Ga3AlP2As2 in #25, at 0.5 GPa by DFT-r2SCAN (remark: without LO-TO splitting) => maximum zone-center phonon frequency (no LO-TO splitting) 431 1/cm
spinel ZnGa2O4 in Fd-3m, at 6 GPa by DFT-PBEsol (remark: without LO-TO splitting) => maximum zone-center phonon frequency (no LO-TO splitting) 716 1/cm; vs lab value: ZnGa2O4 (Fd-3m) at ambient pressure: highest zone-centre phonon 714 cm⁻¹ (Raman)
w-BN, +1.12% shear strain between [1-100] and [11-20] by HISS (remark: without LO-TO splitting) => maximum zone-center phonon frequency (no LO-TO splitting) 1188 1/cm; vs lab value: unstrained BN (hexagonal, AA' stacking, P63/mmc): highest zone-centre phonon 1367 cm⁻¹ (infrared spectroscopy)
Ti3N4 in #12 by DFT (LDA) (remark: without LO-TO splitting) => maximum zone-center phonon frequency (no LO-TO splitting) 786 1/cm
Co4AlIn2Ge in #47, +4.5% biaxial strain in the (001) plane, other dimensions held by CHGNet 0.3.0 (machine-learned potential) (remark: without LO-TO splitting) => maximum zone-center phonon frequency (no LO-TO splitting) 241 1/cm
Ge7Si in Cm, +6.75% shear strain between [100] and [010] by DFT-r2SCAN (remark: without LO-TO splitting) => maximum zone-center phonon frequency (no LO-TO splitting) 394 1/cm
BaCuScSe3 in #11 by DFT-r2SCAN (remark: without LO-TO splitting) => maximum zone-center phonon frequency (no LO-TO splitting) 258 1/cm
MgAl3O in #221 by DFT-r2SCAN (remark: without LO-TO splitting) => maximum zone-center phonon frequency (no LO-TO splitting) 261 1/cm
Ta3Mo5 in #229 by DFT (LDA) (remark: without LO-TO splitting) => maximum zone-center phonon frequency (no LO-TO splitting) 253 1/cm
Ti6PtTe2 in P-62m by PET-OMat-S (machine-learned potential) (remark: without LO-TO splitting) => maximum zone-center phonon frequency (no LO-TO splitting) 288 1/cm
GeBi2Te4 in #166, -3.6% uniaxial strain along [1-100], other dimensions held by rVV10 (remark: without LO-TO splitting) => maximum zone-center phonon frequency (no LO-TO splitting) 147 1/cm; vs lab value: unstrained GeBi2Te4 (R-3m): highest zone-centre phonon 159.8 cm⁻¹ (single crystal, 4 K, Raman scattering)
wurtz-stannite Ag2CdSiS4, +1.6% biaxial strain in the (010) plane by DFT-PBEsol (remark: without LO-TO splitting) => maximum zone-center phonon frequency (no LO-TO splitting) 507 1/cm
Cd2Cu in I4/mmm by SevenNet-l3i5 (machine-learned potential) (remark: doubtful: it relaxed to a cell whose proportions differ from the given one's by over 8%; without LO-TO splitting) => maximum zone-center phonon frequency (no LO-TO splitting) 156 1/cm
ordered In0.625Al0.375Sb in #8 by DFT-r2SCAN (remark: without LO-TO splitting) => maximum zone-center phonon frequency (no LO-TO splitting) 309 1/cm
InAl4N3As2 in #160 by MACE-MPA-0 (machine-learned potential) (remark: without LO-TO splitting) => maximum zone-center phonon frequency (no LO-TO splitting) 727 1/cm
CsLiTeCl6 in #149, at 4 GPa by DFT-r2SCAN (remark: without LO-TO splitting) => maximum zone-center phonon frequency (no LO-TO splitting) 338 1/cm
YSi2 in #191 by DFT-PBEsol (remark: without LO-TO splitting) => maximum zone-center phonon frequency (no LO-TO splitting) 417 1/cm
KTl2AlF6 in #225 by BLYP (remark: without LO-TO splitting) => maximum zone-center phonon frequency (no LO-TO splitting) 520 1/cm
ordered Al2Se1.5S1.5 in #8 by PET-OMAD-S+D3(BJ) (machine-learned potential) (remark: without LO-TO splitting) => maximum zone-center phonon frequency (no LO-TO splitting) 501 1/cm
Cu2Sc2SO3 in #8 by DFT-r2SCAN (remark: without LO-TO splitting) => maximum zone-center phonon frequency (no LO-TO splitting) 626 1/cm
Pb7S2Se3Te2 in #160 by DFT-PBEsol (remark: without LO-TO splitting) => maximum zone-center phonon frequency (no LO-TO splitting) 225 1/cm
ScS2 in #12, on the lattice of LuS2 by DFT-PBEsol (remark: without LO-TO splitting) => maximum zone-center phonon frequency (no LO-TO splitting) 475 1/cm
Ca2Sc6O in Fm-3m by HSEsol (remark: without LO-TO splitting) => maximum zone-center phonon frequency (no LO-TO splitting) 303 1/cm
Cs2PoI6 in #87 by DFT-r2SCAN (remark: without LO-TO splitting) => maximum zone-center phonon frequency (no LO-TO splitting) 137 1/cm
PbSnSSe in #160 by DFT-r2SCAN (remark: doubtful: the cells may differ in a second way, such as a distortion that only some of them made, so their differences needn't come from the stated change; without LO-TO splitting) => maximum zone-center phonon frequency (no LO-TO splitting) 228 1/cm
RhAl7 in P4/mmm by DFT-r2SCAN (remark: without LO-TO splitting) => maximum zone-center phonon frequency (no LO-TO splitting) 366 1/cm
CaGe2Te3 in #71 by DFT-PBEsol (remark: without LO-TO splitting) => maximum zone-center phonon frequency (no LO-TO splitting) 227 1/cm
GaAlB2P4 in #38, -1% biaxial strain in the (001) plane by DFT-HSE06 (remark: without LO-TO splitting) => maximum zone-center phonon frequency (no LO-TO splitting) 706 1/cm
PdS2F in #20 by DFT-HSE06 (remark: without LO-TO splitting) => maximum zone-center phonon frequency (no LO-TO splitting) 622 1/cm
YAuC2 in Amm2 by MACE-MPA-0 (machine-learned potential) (remark: without LO-TO splitting) => maximum zone-center phonon frequency (no LO-TO splitting) 1150 1/cm
Co2HfSi2 in #139, +1% biaxial strain in the (110) plane by DFT-HSE06 (remark: without LO-TO splitting) => maximum zone-center phonon frequency (no LO-TO splitting) 514 1/cm
RbTlPdF3Br in #6, -2% biaxial strain in the (001) plane by DFT-r2SCAN (remark: without LO-TO splitting) => maximum zone-center phonon frequency (no LO-TO splitting) 503 1/cm